Computed values

Compound; Space group; Case; Functional; Remark; Result; experimental value
β-LiAl; Fd-3m; -; BEEF-vdW, with its ensemble's spread; -; formation energy -0.17 eV per atom; formation enthalpy -48.6 kJ/mol, or -0.252 eV/atom (experimental value quoted from Barin's thermochemical tables)
NaCeP₂Se₆; No. 14; -; PBE0; -; formation energy -0.94 eV per atom; -
MnP-type CrAs; -; -; r2SCAN+D3; -; "elastic constant C33 154 GPa; elastic constant C44 106 GPa; elastic constant C66 56.9 GPa"; -
Ba₃ThSe₇; No. 44; -; r2SCANh; -; "lattice constant a 5.848 Å; lattice constant b 12.561 Å; lattice constant c 9.608 Å"; -
Cs2CdGe3S8; P212121; on the r2SCAN+rVV10 structure; G0W0 from r2SCAN, plus r2SCAN's shift by spin-orbit coupling; -; computed least direct gap 4.10 eV; band gap 3.38 eV (orthorhombic)
NbI₅; No. 2; -; r2SCAN0; -; computed least direct gap 2.51 eV; -
stolzite (PbWO₄); -; geometry optimized with r2SCAN; B3LYP; -; computed least direct gap 4.95 eV; band gap 3.9 eV (scheelite)
yellow-phase CsSnI₃; -; -; AM05; -; computed band gap 2.03 eV; -
Ba-I; -; -; PBE0; -; "elastic constant C33 11.0 GPa; elastic constant C44 10.5 GPa; elastic constant C66 10.5 GPa"; C44 10 GPa (bcc)
B2 CoAl; -; -; HSE06; in its own antiferromagnetic order; magnetic moment 0.00 μB per atom; -
Ruddlesden–Popper Sr₃Ti₂O₇; -; -; revPBE+D3; -; "lattice constant a 3.906 Å; lattice constant c 20.325 Å"; a = 3.9 Å (Ruddlesden-Popper n=2)
defect chalcopyrite ZnIn₂Te₄; -; -; HSE06; -; volume 34.4 Å³ per atom; -
hexagonal P₄O₁₀; No. 161; -; r²SCAN; -; "lattice constant a 10.673 Å; lattice constant c 13.555 Å"; a = 10.31, c = 13.3 Å (M-P2O5 (molecular lattice, P4O10 molecules), single crystal, X-ray diffraction)
tetragonal Fe₂B; -; -; BLYP; -; magnetic moment 1.26 μB per atom; saturation moment per atom 1.27 μB (extrapolated to 0 K)
Cs₂HfF₆; No. 164; -; r²SCAN; -; highest phonon at Γ with LO-TO splitting 590 cm⁻¹; -
monoclinic CuO; C2/c; -; r2SCAN+U; in its own antiferromagnetic order; magnetic moment 0.00 μB per atom; -
Ca3Ga3TaSi2O14; P321; -; r²SCAN; -; "elastic constant C33 230 GPa; elastic constant C44 33.0 GPa; elastic constant C66 41.3 GPa"; C33 218.3 GPa (4.2 K, ultrasonic pulse-echo), C44 41.5 GPa (impedance and pulse-echo), C66 40.6 GPa (impedance and pulse-echo)
Rb₂CuVS₄; No. 70; -; PBE0; -; formation energy -1.17 eV per atom; -
Ni₂SiO₄; No. 227; -; vdW-DF3-opt2; -; computed least direct gap 1.19 eV; -
Pb₂MnO₄; No. 114; -; HSE06, corrected for spin-orbit coupling; -; formation energy -1.26 eV per atom; -
ZnAl2O4 spinel; Fd-3m; -; revPBE; the highest of several; LO phonon at Γ 776 cm⁻¹; -
orthoferrite SmFeO₃; No. 62; using the r2SCAN+U-optimized structure; B3LYP; 4f levels left out; computed least direct gap 3.53 eV; optical gap 2.06 eV
RbSn₂Br₅; No. 140; -; HSEsol; -; formation energy -1.11 eV per atom; -
rhombohedral Sb₂Te₃; No. 166; -; rev-vdW-DF2; -; "longitudinal speed of sound 3.17 km/s; transverse speed of sound 1.86 km/s; Debye temperature 184 K"; longitudinal speed of sound 2.95 km/s (polycrystal, 300 K, resonant ultrasound), transverse speed of sound 1.75 km/s (polycrystal, 300 K, resonant ultrasound), Debye temperature 160 K
Zn₂P₂S₆; No. 12; -; PBE+D3; -; "lattice constant a 5.927 Å; lattice constant b 10.265 Å; lattice constant c 6.666 Å; cell angle β 107.04 degrees"; a = 5.98, b = 10.347, c = 6.806 Å (295 K, powder XRD, on the paper's own axes)
C15 YFe2; Fd-3m; -; r²SCAN; -; spin moment of Fe 2.56 μB; ordered moment 1.77 μB (cubic, for Fe, from net magnetization and neutron Y moment)
SnP₂S₆; No. 146; -; PBEsol; -; "lattice constant a 6.003 Å; lattice constant c 19.851 Å"; a = 5.999, c = 19.424 Å (layered rhombohedral R3, hexagonal setting)
ThO2; Fm-3m; -; PBEsol; -; lattice constant a 5.563 Å; a = 5.596 Å (face-centred cubic)
Mn3Sn; P63/mmc; -; LDA; in its own antiferromagnetic order; magnetic moment 0.00 μB per atom; -
Li; No. 229; -; vdW-DF-cx; -; lattice constant a 3.482 Å; a = 3.49 Å (bcc)
rutile CoF₂; -; -; LAK; -; bulk modulus 117 GPa; bulk modulus 110.41 GPa (rutile, 298 K, adiabatic, Hill average from single-crystal elastic constants, ultrasonic pulse)
InSb₂S₄Cl; No. 12; -; r2SCAN0; -; computed band gap 3.05 eV; band gap 1.8 eV (UV-vis diffuse reflectance)